| Crystal | Space group | Case | Functional | Remark | Result | experiment |
|---|---|---|---|---|---|---|
| TiO2-II | Pbcn | - | GFN1-xTB (tight binding) | - | hole effective mass m_h* harmonically averaged over directions 1.049 m0 | TiO2 (anatase, I41/amd): hole mass 0.8 m_e |
| TaMoCSn | Pmm2 | - | GGA-PBE | - | formation energy 0.9 eV/atom | - |
| FeB-type TiSi | - | -3.6% uniaxial strain along [100] | DFT-LDA | - | longest Ti–neighbour distance in the first coordination sphere 2.679 Å; average strain perpendicular to the loading direction 1.011 % | - |
| Y4PO4Cl | C2/m | - | PBE0@PBE | - | computed smallest direct gap 2.230 eV | - |
| Ga2SeS | - | atomically thin sheet | GGA-PBE | doubtful | E_vac − E_CBM 4.1 eV | - |
| LiPSe2 | C2/m | - | WC | - | atomic volume 20 A^3/atom | - |
| Al3As2Sb | P3m1 | - | GGA-PBE | - | electron band mass 0.09 m0 | - |
| tetragonal Mo2N | - | +1.2% biaxial strain in the (001) plane | PET-OMAD-S (machine-learned potential) | - | atomic volume 12 A^3/atom | unstrained Mo2N (I41/amd): volume 11.76 Å³/atom (diffraction) |
| PtHfSSe3 | P3m1 | - | PET-MAD-S 1.6 (machine-learned potential) | doubtful: it includes the strain energy of another functional's geometry | formation energy -1.1 eV/atom | - |
| TiLaO2S | P4/mmm | - | GGA-PBE | without LO-TO splitting | highest optical phonon frequency at Γ 433 cm⁻¹ | - |
| FeCo | R-3m | - | r2SCAN meta-GGA | - | near-Fermi-level density of states (DOS, window half-width ≈ 0.2 eV) 0.704 states/eV per atom; average Fermi velocity 3.751 10⁵ m/s; spin polarization ratio near the Fermi energy -65.29 %; highest spin moment of any atom 3.036 Bohr magnetons | FeCo (ordered CsCl type, Pm-3m): ordered moment 3.05 μB (for Fe, approximate) |
| GeTiO4 | Cmmm | - | GGA-PBE | doubtful | average electronic part of the relative permittivity 6.029 | - |
| Ti2N2O | Cmc21 | - | GGA-PBE | - | computed smallest direct gap 2.230 eV | - |
| GeSiCSn | R3m | -1% uniaxial strain along [0001] | GGA-PBEsol | - | computed electronic band gap 0.0 eV | - |
| Cs2RbInF6 | Fm-3m | - | MACE-MPA-0 (machine-learned potential) | - | speed of sound (longitudinal, polycrystalline) 3.291 km s⁻¹; isotropic aggregate V_S 1.761 km s⁻¹; Debye temperature (elastic) 207.8 K | - |
| Mo3WN4 | P-3m1 | +2% uniaxial strain along [1-100] | PET-MAD-S 1.6 (machine-learned potential) | - | elastic strain energy 3.867 meV/atom; stress along the uniaxial loading direction (positive for tension) 6.229 GPa | - |
| TiZrSr2O6 | Fm-3m | - | LAK | - | computed smallest direct gap 3.013 eV | - |
| PtPdSi2 | Pmn21 | +2% biaxial strain in the (001) plane | r2SCAN meta-GGA | - | longest Pd–neighbour distance in the first coordination sphere 2.932 Å; strain perpendicular to the (001) plane -1.905 % | - |
| NaSeH | Pbcm | - | SevenNet-l3i5 (machine-learned potential) | - | atomic volume 20 A^3/atom | - |
| InYGeSiO7 | P1 | - | HSE06@PBE | - | computed electronic band gap 4.8 eV | - |
| TlErSeTe | R3m | - | HSEsol | - | highest spin moment of any atom 2.632 Bohr magnetons | - |
| SnO | Pmn21 | +1% uniaxial strain along [001] | PBE+D3(BJ) | - | atomic volume 19 A^3/atom | unstrained SnO (P4/nmm): volume 17.46 Å³/atom (diffraction) |
| MgZnSiO4 | Imma | - | r2SCAN meta-GGA | - | formation energy -2.6 eV/atom | - |
| ZrTaC2 | R-3m | - | GGA-PBEsol | - | atomic volume 12 A^3/atom | - |